Calculated properties

At the GGA-PBEsol level, LaIrSbO₆ in No. 149 (-4.5% biaxial strain in the (0001) plane) shows a V/N of 13 Å³/atom.
According to SOGGA, the Zr-Pd-Ga compound ZrPd₂Ga in No. 225 has a V/N of 16 Å³/atom.
At the r2SCAN meta-GGA level, ordered AlSb₀.₈₇₅As₀.₁₂₅ in No. 42 shows a V/N of 29 Å³/atom.
At the DFT-LDA level, ordered GaP₀.₅As₀.₃₇₅Sb₀.₁₂₅ in No. 156 shows a V/N of 22 Å³/atom.
According to rev-vdW-DF2, ordered GaSe₀.₆₂₅S₀.₃₇₅ in No. 156 has a V/N of 24 Å³/atom.
Measurements on unstrained C8H14O4 (P1) find a volume of 8.53 Å³/atom (296 K, diffraction). At the rVV10 level, C₈H₁₄O₄ in No. 1 (-0.5% biaxial strain in the (010) plane) shows a V/N of 8 Å³/atom.
According to r2SCAN meta-GGA, the Ir-Ru compound IrRu₅ in No. 65 has a V/N of 14 Å³/atom.
In the lab, MnSi (P213) shows a volume of 11.82 Å³/atom (diffraction). According to r2SCAN meta-GGA, the manganese silicide MnSi in No. 221 has a V/N of 11 Å³/atom.
At the GGA-PBEsol level, NaIBr in No. 8 shows a V/N of 34 Å³/atom.
In experiments on CuS2C2O6F6 (P-1), the volume is 13.02 Å³/atom (diffraction). According to r²SCAN+D3(BJ), CuS2C2O6F6 in P-1 has a V/N of 12 Å³/atom.
According to SevenNet-0 (machine-learned potential), the lanthanum lutetium ruthenium oxide LaLuRu₂O₆ in No. 146 (remark: doubtful: it relaxed to a cell whose proportions differ from the given one's by over 8%) has a V/N of 13 Å³/atom.
When Na4TeO5 (P-1) is measured, the volume is 11.88 Å³/atom (diffraction). According to PET-OMAD-S (machine-learned potential), Na₄TeO₅ in No. 79 has a V/N of 13 Å³/atom.